## tetragonal AlAsS2Se2 (space group P-4, tetragonal), ε_[110] = +2%, uniaxial
PBE+D3(BJ) results
remark: doubtful: the differences between the cells may be largely numerical noise or rounding
harmonic mean of the directional hole effective masses: 0.667 m₀

## orthorhombic PtNiSi2 (space group Pmc21, orthorhombic), 15 GPa
DFT (r2SCAN) results
remark: without LO-TO splitting
ω_max(Γ): 447 cm⁻¹

## MgCd2SeTe2 (space group P3m1)
DFT (PBEsol) results
frequency of the lowest Γ-point optical mode (negative values denote imaginary frequencies): 27.71 cm⁻¹

## anatase-type SnO2 (space group I41/amd, tetragonal)
DFT (r2SCAN) results
theoretical band gap Eg: 2.3 eV
expt.: SnO2 (P42/mnm): band gap 3.5 eV (approximate)

## Fe2Co3Ag3 (space group P4mm)
DFT (PBE) results
a: 3.905 Å
unit cell dimension c: 7.296 Å
density ρ: 9.136 g/cm3
average nearest-neighbor distance: 2.539 Å
shortest Co–neighbor distance in the first coordination shell: 2.408 Å
maximum first-shell Co–neighbour separation r_max: 2.761 Å

## tetragonal BaCaNb2O6 (space group P4/mmm, tetragonal), ε_biax = -4.5% in the (001) plane, all other strains zero
revPBE results
energy difference ΔE with respect to the unstrained lattice: 81.65 meV per atom
mean in-plane stress σ∥ (positive = tensile): -24.34 GPa

## WMoTe4, sheet, +6% uniaxial strain along a shortest lattice vector
GLLB-SC results
harmonic mean of the directional hole effective masses: 0.466 m₀

## hexagonal MoReS2Se2 (space group P-6m2, hexagonal), biaxial ε∥ = +3.6%, (0001) plane
DFT (PBE) results
density of states within about 0.2 eV of the Fermi energy: 0.622 states/eV per atom

## In3GaSe3S, sheet, +1.5% biaxial strain in its plane
hybrid DFT (HSE06) results
IP: 6.4 eV

## tetragonal Pt2Si (space group I4/mmm, tetragonal), biaxial ε∥ = +1.6%, (110) plane
RPBE results
theoretical band gap Eg: 0.0 eV

## rhombohedral CaZnO2 (space group R3m, rhombohedral)
DFT (r2SCAN) results
density ρ: 3.925 g/cm3
average nearest-neighbor distance: 2.028 Å
a: 3.451 Å
unit cell dimension c: 16.91 Å
mean Ca-site bond distance (CN = 4): 2.189 Å

## trigonal SnSSe (space group P3m1, trigonal)
PBE+D3(BJ) results
volume per atom: 24 Å^3/atom

## CoNiAl2 (space group P4/mmm)
LAK results
density of states within about 0.2 eV of the Fermi energy: 0.267 states/eV per atom
average Fermi velocity: 7.407 10⁵ m/s
electron spin polarization in an energy window around EF: 14.58 %
maximum spin magnetic moment on a single atom: 1.169 μB

## trigonal InGa4AlSb6 (space group P3m1, trigonal)
DFT (r2SCAN) results
formation energy per atom: -0.2 eV/atom

## zincblende SiGe, biaxial ε∥ = +1%, (001) plane
DFT (LDA) results
frequency of the lowest Γ-point optical mode (negative values denote imaginary frequencies): 405.7 cm⁻¹

## trigonal Au2BiGaO4 (space group P-3m1, trigonal)
hybrid DFT (HSE06) results
theoretical smallest valence-to-conduction band gap at the same k-point: 1.932 eV

## rhombohedral CdNiO2 (space group R-3m, rhombohedral)
BLYP results
remark: doubtful
density of states within about 0.2 eV of the Fermi energy: 0.061 states/eV per atom
electron spin polarization in an energy window around EF: 43.37 %

## TaW2Co8Ni (space group Pmm2)
MACE-MPA-0 (machine-learned potential) results
G_Hill: 137.3 GPa
isotropic Young's modulus in the Voigt–Reuss–Hill (VRH) scheme: 348.6 GPa
νH: 0.269
longitudinal wave speed cL in a polycrystal: 5.874 km s⁻¹
polycrystalline shear wave velocity: 3.301 km s⁻¹
θD from elastic constants: 479.7 K

## Cs4Au6S5 (space group P31m), -1.5% uniaxial strain along [11-20]
PET-OMat-S+D3(BJ) (machine-learned potential) results
volume per atom: 32 Å^3/atom
expt.: unstrained Cs4Au6S5 (P31m): volume 32.04 Å³/atom (diffraction)

## tetragonal Al2SbAs (space group P-4m2, tetragonal)
PET-OMat-S (machine-learned potential) results
volume per atom: 27 Å^3/atom

## orthorhombic SiSe2 (space group Ibam, orthorhombic)
PET-OMAD-S+D3(BJ) (machine-learned potential) results
volume per atom: 25 Å^3/atom
expt.: volume 28.28 Å³/atom (diffraction)

## tetragonal LuNbO4 (space group I41/amd, tetragonal)
DFT (PBEsol) results
B0: 148 GPa

## monoclinic PbCd3S2Se2 (space group Cm, monoclinic), biaxial ε∥ = +1%, (100) plane
DFT (PBEsol) results
electron band mass: 0.26 m₀

## Cd3Zn2O5 (space group R-3m)
DFT (PBE) results
remark: doubtful
density of states within about 0.2 eV of the Fermi energy: 0.021 states/eV per atom